At the RPBE level, Hf₂Ta₃MoC₆ (Cm, No. 8) shows a calculated E_gap of 0.0 eV.

At the GGA-PBEsol level, SnSiO₄ (C2/m, No. 12) (-1% biaxial strain in the (100) plane) shows an E_strained − E_unstrained of 0.755 meV per atom and an average of the two in-plane principal stresses (tension taken as positive) of -0.620 GPa.

At the r²SCAN level, BSb (P6̄m2, No. 187) (remark: doubtful: it includes the strain energy of another functional's geometry) shows a formation energy per atom of 0.8 eV/atom.

According to GGA-PBEsol, YNiBi (F4̄3m, No. 216) (on the lattice of YPtBi) (remark: doubtful: the smearing may have much effect on the result) has a lowest optical phonon frequency at Γ (imaginary shown as negative) of 113.9 cm-1.

At the GGA-PBEsol level, Ni₂GeSi (P2₁/m, No. 11) (+1.2% biaxial strain in the (001) plane) shows a first-shell Si bond distance (max.) of 2.405 Å and a strain perpendicular to the (001) plane of -1.235 %.

According to SevenNet-l3i5 (machine-learned potential), LaYAl₂O₆ (P4/mmm, No. 123) has a lowest optical phonon frequency at Γ (imaginary shown as negative) of -162.8 cm-1.

According to GGA-PBEsol, a sheet of ZnTe has an IP of 5.1 eV.

At the GGA-PBEsol level, a two-dimensional structure of CuSnO₂ shows a lattice parameter a of 3.782 Å, a mean nearest-neighbour distance of 1.999 Å, a separation of the outermost nuclei along the surface normal of 1.523 Å, a shortest center-to-vertex distance in the O coordination polyhedron of 1.920 Å and a first-shell O bond distance (max.) of 1.920 Å.

According to DFT-LDA, GeC (P6₃/mmc, No. 194) has an atomic volume of 16 Å^3/atom.

According to GGA-PBE, PtMoCSn (P3m1, No. 156) (at 12 GPa) has a lattice parameter a of 3.076 Å, a unit-cell edge length c of 15.37 Å, a theoretical density of 11.12 g/cc, a mean nearest-neighbour distance of 2.215 Å and an average distance from the Mo site to the atoms in its nearest-neighbour shell of 1.987 Å.

At the GW (G0W0 from PBE) level, ScNbO4 (P-4m2) (at 3 GPa) shows a calculated E_gap of 2.9 eV. Measurements on ScNbO4 (monoclinic wolframite-type, P2/c) at ambient pressure find a band gap of 4.8 eV (powder, UV-vis diffuse reflectance).

According to GGA-PBE, Mn₃Co₃Pt₂ (P4mm, No. 99) (-2.4% uniaxial strain along [110]) (remark: not the ground state) has an average transverse strain of 0.661 %.

At the PBE+D3(BJ) level, Ag (R3̄m, No. 166) shows a density of states within about 0.2 eV of the Fermi energy of 0.272 states/eV per atom and a Fermi-surface average of vF of 13.26 10⁵ m/s.

According to GGA-PBEsol, Ir₂PtNiSi₄ (Pm, No. 6) (+2.4% biaxial strain in the (100) plane) has a calculated E_gap of 0.0 eV.

According to GGA-PBE, TaGeSi (I4mm, No. 107) (+0.75% biaxial strain in the (001) plane) has a density of states within about 0.2 eV of the Fermi energy of 0.289 states/eV per atom, a Fermi-surface average of vF of 7.558 10⁵ m/s, an E_strained − E_unstrained of 1.801 meV per atom and an average of the two in-plane principal stresses (tension taken as positive) of 2.516 GPa.

At the GGA-PBE level, TiNiAl₄ (Amm2, No. 38) (+3% shear strain between [100] and [001]) shows a density of states within about 0.2 eV of the Fermi energy of 0.536 states/eV per atom, an E_strained − E_unstrained of 3.562 meV per atom and a stress in shear of 2.590 GPa.

At the GGA-PBEsol level, a sheet of GaTe shows a hole eff. mass (directional harmonic avg.) of 0.321 mₑ.

At the DFT-LDA level, Pt₃Pd₄NiSi₈ (Pm, No. 6) (at 9 GPa) shows an atomic volume of 14 Å^3/atom.

According to GGA-PBEsol, Ca₂OsH₆ (Fm3̄m, No. 225) (on the lattice of Sr2OsH6) (remark: without LO-TO splitting) has a highest phonon wavenumber at q = 0 (without LO–TO splitting) of 1897 cm-1.

At the revPBE level, Hf₄Tl₃ (P6/mmm, No. 191) shows a density of states within about 0.2 eV of the Fermi energy of 0.283 states/eV per atom.

According to rev-vdW-DF2, CdSn3O4 (P4mm) has a formation energy per atom of -1.3 eV/atom.

According to GGA-PBE, Sr3Hf2SnO9 (P4/mmm) (+5.4% shear strain between [110] and [001]) has a mean nearest-neighbour distance of 2.219 Å, a shortest center-to-vertex distance in the O coordination polyhedron of 2.046 Å and a first-shell O bond distance (max.) of 2.069 Å.

At the GW (G0W0 from PBE) level, wurtzite MgO (P6₃mc, No. 186) (+2.25% biaxial strain in the (0001) plane, other dimensions held) shows a calculated E_gap of 5.2 eV. In the lab, unstrained MgO (Fm-3m) shows a band gap of 7.7 eV (approximate).

According to GW (G0W0 from PBE), CuAu-ordered GaAlN2 (P-4m2) has a calculated E_gap of 4.1 eV.

At the GGA-PBEsol level, TiMn₃O₆ (R3, No. 146) shows a net magnetization of 0.3 μ_B/atom.

According to DFT-LDA, SiGe₃ (P3m1, No. 156) (-0.75% biaxial strain in the (0001) plane) has a strain perpendicular to the (0001) plane of 0.259 %.

At the PET-OMat-S (machine-learned potential) level, Pb₃C₂Ge (P3m1, No. 156) shows a C44 of 18.26 GPa, a Poisson's ratio (Voigt–Reuss–Hill average) of 0.344, an aggregate compressional wave velocity VP of 3.029 km/s, an isotropic aggregate VS of 1.477 km/s and a θD from elastic constants of 172.4 K.

At the GGA-PBE level, TlCl (Cmcm) (+0.5% biaxial strain in the (100) plane) (remark: doubtful) shows an average electron effective mass of 0.30 mₑ. In experiments on unstrained TlCl (Pm-3m), the electron mass is 0.56 m_e (polaron mass, cyclotron resonance).

At the DFT-LDA level, BiAuNiSn (P3m1, No. 156) shows an atomic volume of 20 Å^3/atom.

At the HSEsol level, BaHfS₃ (P6₃/mmc, No. 194) shows a calculated Eg (direct) of 0.842 eV.

At the GGA-PBEsol level, Ni₅Ge₃ (C2/c, No. 15) (-3% biaxial strain in the (100) plane) shows a first-shell Ge bond distance (max.) of 2.598 Å and a strain perpendicular to the (100) plane of 3.209 %.

At the GGA-PBE level, Mg4HfSiO8 (C2/m) (at 16 GPa) shows a calculated E_gap of 3.6 eV.